| Compound | Space group | Case | Theory | Average volume per atom [Å^3/atom] | experiment |
|---|---|---|---|---|---|
| Cs₂Ba | No. 194 | - | r2SCAN+rVV10 | 88.0 | - |
| BaSr₂Nb₆F₂₀ | No. 9 | - | r2SCAN meta-GGA | 16.5 | - |
| In₂TiNb₁₂O₃₃ | No. 65 | - | r2SCAN meta-GGA | 14.9 | - |
| Re₂OsGeAs₆ | No. 139 | - | r2SCAN+rVV10 | 16.8 | - |
| La2C2As | Cmmm | - | r2SCAN meta-GGA | 22.9 | - |
| NaZr₂Nb₂Ge₂O | No. 129 | - | r2SCAN meta-GGA | 18.1 | - |
| Cs2AuTl2In4 | I4/mmm | - | r2SCAN+rVV10 | 32.6 | - |
| Nb3TeS3 | P63/m | - | r2SCAN+rVV10 | 22.1 | - |
| Cd(OH)F | No. 160 | - | r2SCAN+rVV10 | 12.7 | - |
| Cs₃BAs₂ | No. 15 | - | r2SCAN+rVV10 | 38.3 | - |
| Sc₂WAl₃ | No. 63 | - | r2SCAN meta-GGA | 18.0 | - |
| V₂O₅ | No. 135 | - | HSE06 hybrid DFT | 16.8 | V2O5 (Pmmn): volume = 12.80 Å³/atom (292 K, diffraction) |
| Ba₂AuO₃ | No. 71 | - | r2SCAN+rVV10 | 18.1 | - |
| In | No. 220 | - | r2SCAN+rVV10 | 25.8 | In (I4/mmm): volume = 26.02 Å³/atom (diffraction) |
| NaCuNb₂S₄ | No. 11 | - | r2SCAN meta-GGA | 17.9 | - |
| AlZr₆N₄ | No. 63 | - | r2SCAN meta-GGA | 14.4 | - |
| Nb6AuTe | Cmcm | - | r2SCAN meta-GGA | 19.8 | - |
| Ho2ScRu2Si3 | Cmcm | - | DFT (PBEsol) | 17.8 | - |
| CsBeScSe₃ | No. 63 | - | r2SCAN meta-GGA | 26.9 | - |
| CaY₅Al₃ | No. 62 | - | r2SCAN meta-GGA | 26.9 | - |
| rock-salt ScN | Fm-3m | - | r2SCAN meta-GGA | 11.4 | volume = 11.39 Å³/atom (diffraction) |
| Sc₂IrSbI₂ | No. 156 | treated as non-magnetic | r2SCAN+rVV10 | 29.2 | - |
| ZnPd3O6 | Cmmm | - | r2SCAN meta-GGA | 11.0 | - |
| thortveitite-type In₂Si₂O₇ | - | - | r2SCAN+rVV10 | 11.9 | volume = 11.89 Å³/atom (300 K, diffraction) |
| La3Y5Al8O24 | Pm | - | r2SCAN meta-GGA | 10.5 | - |
| BiAsSe3 | C2/m | - | r2SCAN+D4 | 27.2 | - |
| LiIn₃Al₂As₄Te₂ | No. 115 | - | r2SCAN+rVV10 | 27.5 | - |
| Y₈Bi₇Te₉ | No. 115 | - | r2SCAN+rVV10 | 29.4 | - |
| GaAlSb₂ | No. 31 | - | r2SCAN+rVV10 | 28.8 | - |
| TiS₂ | No. 166 | - | r2SCAN+rVV10 | 21.2 | TiS2 (C2/m): volume = 39.12 Å³/atom (diffraction) |
| EuSiN₂ | No. 14 | - | r2SCAN meta-GGA | 13.5 | - |
| Pd₁₉Tl₅ | No. 123 | - | r2SCAN meta-GGA | 16.3 | - |